First-principles data

Compound & Space group & Case & experiment & Theory & Calculated bandgap energy [eV] \\
\hline
TaTi2N3 & Cm & - & - & revTPSS & 0.0 \\
Si3GeSn2 & I-4m2 & +2.25% shear strain between [001] and [110] & - & HSE06@PBE & 0.7 \\
WMo$_2$S$_6$ & Cm, monoclinic & - & - & PBE0@PBE & 2.0 \\
cubic HfO2 & Fm-3m & - & HfO2 (phase not stated): band gap 5.8 eV & PBEsol & 3.8 \\
vacancy-ordered double perovskite cesium hafnium chloride & - & - & optical gap 5.6 eV (powder, photoluminescence excitation maximum of the intrinsic 375 nm emission) & HSE06@PBE & 5.8 \\
GeSb$_2$Se$_4$ & - & ultrathin sheet, +4.8% equibiaxial in-plane strain & - & LDA & 0.0 \\
Ti$_2$MnFe & P4/mmm, tetragonal & +2.25% biaxial strain parallel to (001), zero out-of-plane strain & - & PBE & 0.0 \\
delafossite copper indium oxide & R$\bar{3}$m, rhombohedral & - & - & HSEsol & 1.6 \\
LiCdPO4 & I-4 & +0.8% biaxial strain in the (110) plane & - & PBE+D3(BJ) & 3.1 \\
Pb4Zr2Sb2O13 & Imm2 & -3.6% uniaxial strain along [100] & - & r²SCAN & 1.9 \\
Ge3N4 & P31c & - & - & PBE & 2.3 \\
B3 magnesium selenide & - & - & band gap 4.05 eV (zinc blende, 300 K) & PBE & 2.5 \\
K3TaNb2O9 & Cmmm & - & - & HSE06@PBE & 3.6 \\
kyawthuite (bismuth antimonate) & C2/c, monoclinic & - & - & GLLB-SC & 4.7 \\
Sn$_2$GeSi$_3$N$_8$ & Pm, monoclinic & +1.5% biaxial strain parallel to (001) & - & HSE06@PBE & 3.3 \\
Ni$_3$Cu$_3$Sn$_2$ & Pmm2, orthorhombic & +2.4% [001] uniaxial strain & - & PBE & 0.0 \\
WMoSe$_2$S$_2$ & P$\bar{6}$m2, hexagonal & - & WMoSe2S2 (alloy, P63/mmc): optical gap 1.74 eV (nanostructure, UV-Vis absorbance) & HSE06 & 1.0 \\
MoSTe & R3m, rhombohedral & +3.6% biaxial strain parallel to (0001), zero out-of-plane strain & - & PBE+D3(BJ) & 0.2 \\
silicon (Si) & - & - & band gap 1.1 eV (bulk) & WC & 0.5 \\
TaNbCN & P4/mmm, tetragonal & +1.2% biaxial strain parallel to (100) & - & PBEsol & 0.0 \\
HfSn$_3$Se$_6$S$_2$ & - & ultrathin sheet, -1.5% equibiaxial in-plane strain & - & PBE0@PBE & 1.6 \\
ordered Nb$_{0.5}$Ta$_{0.5}$O$_2$ & Cmmm, orthorhombic & at a pressure of 2 GPa & - & RPBE & 0.0 \\
Hf$_4$W$_2$BN & P$\bar{3}$m1, trigonal & - & - & PBE & 0.0 \\
In$_3$GaSe$_3$S & P3m1, trigonal & - & - & HSE06 & 1.3 \\